Simulation summary

trigonal Cd4Hg2S3Se3 (space group P3m1) | Stillinger-Weber (force field) | elastic constant C44 27.64 GPa | Poisson's ratio (Hill average) 0.276 | longitudinal speed of sound in a polycrystal 3.983 km/s | transverse speed of sound in a polycrystal 2.215 km/s | elastic Debye temperature 246.8 K
antiperovskite Fe3NiN, using the Fe3PdN cell parameters | DFT (PBEsol) | elastic constant C44 62.80 GPa | largest spin moment on one atom 2.427 μB | Poisson's ratio (Hill average) 0.291 | longitudinal speed of sound in a polycrystal 6.027 km/s | transverse speed of sound in a polycrystal 3.270 km/s | elastic Debye temperature 488.9 K
cubic Li3Au (space group Fm-3m) | DFT (r2SCAN) | elastic constant C44 26.63 GPa | Poisson's ratio (Hill average) 0.371
delta-niobium nitride, using the ZrN cell parameters | DFT-LDA | elastic constant C44 72.06 GPa | Poisson's ratio (Hill average) 0.290 | longitudinal speed of sound in a polycrystal 6.605 km/s | transverse speed of sound in a polycrystal 3.590 km/s | elastic Debye temperature 526.4 K [measured: unstrained NbN (Fm-3m): C44 117 GPa (295 K, neutron scattering), Poisson's ratio 0.26 (sound velocity), Debye temperature 363 K (calorimetric, heat capacity); unstrained NbN (hexagonal epsilon-NbN, P63/mmc): longitudinal speed of sound 8.77 km/s (ceramic, 300 K, ultrasonic interferometry), transverse speed of sound 4.91 km/s (ceramic, 300 K, ultrasonic interferometry)]